Computed values

* stannite Cu2HgSnSe4 in I-42m, +1% uniaxial strain along [110]: r²SCAN average strain perpendicular to the loading direction -0.330 %
* Ru2BaC2 in I4/mmm, #139: GGA-PBEsol compression modulus 116 GPa
* magnesium iodide (MgI2) in R-3m, #166: HSEsol theoretical bandgap 4.15 eV
* W2SiGe in P2/m, #10: HSE V/N 14.8 Å^3/atom
* silver hexafluoroantimonate (AgSbF6) in R-3, #148, pressure: 3 GPa: AK13 theoretical bandgap 2.56 eV
* CuPt-ordered GaInP2 in R3m, #160: MACE-MPA-0 (machine-learned potential) V/N 23.9 Å^3/atom
* Lu2MgO4 in Imma, #74: DD-RSH-CAM theoretical direct gap Eg,dir 6.831 eV
* CaAg2S2 in P-3m1: r²SCAN θD from elastic constants 289.4 K
* PtBa2 in R-3m, #166: GGA-PBEsol (remark: doubtful: two programs disagree under PBEsol) formation energy per atom -0.60 eV atom⁻¹
* PbPdF6 in R-3, #148: PET-MAD-S 1.6 (machine-learned potential) V/N 15.3 Å^3/atom
* Pd3Nb2Ta in P4/mmm, #123: GGA-PBEsol (remark: without LO-TO splitting) top zone-centre optical mode 210 1/cm
* SnHgAgCuSe2Te2 in C2, #5: LDA (remark: doubtful: it includes the strain energy of another functional's geometry) mixing energy relative to Ag2HgSnSe2Te2 and Cu2HgSnSe2Te2 in the Fmm2 structure -3.656 meV atom⁻¹
* Al2Pt3Sr in P6/mmm, #191: GGA-PBEsol (remark: without LO-TO splitting) top zone-centre optical mode 376 1/cm
* Ca2O2BrCl in C2/m, #12: MACE-MPA-0+D3(BJ) (machine-learned potential) compression modulus 29 GPa
* Ti4GaSnN2 in P-6m2: SCAN+rVV10 density of states N(E) averaged over approximately EF ± 0.2 eV 0.525 states/eV per atom
* YCaNO in P4/mmm, #123: SevenNet-0 (machine-learned potential) V/N 14.4 Å^3/atom
* VHf3C4 in I4/mmm, #139: PET-OMat-S (machine-learned potential) C44 162.0 GPa, Poisson's ratio from the Hill-averaged bulk and shear moduli 0.206, longitudinal wave speed cL in a polycrystal 6.534 km/s, speed of sound (shear waves, polycrystal) 3.975 km/s, θD from elastic constants 575.5 K
* NbRhSi in F-43m: WC theoretical bandgap 0.45 eV
* BSi2Sb in I-42d: GGA-PBEsol density of states N(E) averaged over approximately EF ± 0.2 eV 0.091 states/eV per atom
* K3H2F in I4/mmm, #139: GGA-PBEsol conduction-band effective mass 0.85 m₀
* PtSrF in R-3m, #166: BLYP (remark: doubtful: it includes the strain energy of another functional's geometry) formation energy per atom -2.55 eV atom⁻¹
* GaIr2Zr in I4/mmm, #139: GGA-PBEsol compression modulus 231 GPa
* B3N2P in C222, #21: HSEsol theoretical direct gap Eg,dir 2.312 eV
* CoFe2Ir6Zr3 in C2/m, #12: GGA-PBEsol V/N 14.6 Å^3/atom
* MoZr2TaP4 in Pmm2, #25: LDA density of states N(E) averaged over approximately EF ± 0.2 eV 0.669 states/eV per atom
* In2As in P63/mmc, #194: TM formation energy per atom -0.01 eV atom⁻¹
* B19 IrW, biaxially strained by +0.8% in the (001) plane: r²SCAN V/N 15.0 Å^3/atom [experiment: unstrained IrW (Pmma): volume 14.78 Å³/atom (diffraction)]
* NbSi3C4 in R3m, #160: GGA-PBEsol (remark: without LO-TO splitting) top zone-centre optical mode 820 1/cm
* SnGe5Si2 in Cmm2, #35, biaxially strained by +3% in the (001) plane: r²SCAN theoretical bandgap 0.00 eV
* AsBi4P in Cm: r²SCAN+D3(BJ) theoretical bandgap 0.21 eV
* ZnZrMg in P4/nmm, #129, (001) in-plane biaxial strain of +3.6%, no out-of-plane cell relaxation: r²SCAN density of states N(E) averaged over approximately EF ± 0.2 eV 0.650 states/eV per atom, strain energy 23.85 meV atom⁻¹, mean in-plane normal stress in the tension-positive convention 4.700 GPa
* tin monosulfide (SnS) in P3m1, #156: Hartree-Fock theoretical bandgap 5.30 eV [experiment: SnS (orthorhombic (GeS-type, Pnma)): band gap 1.16 eV (single crystal, 20 K, x-polarised optical absorption)]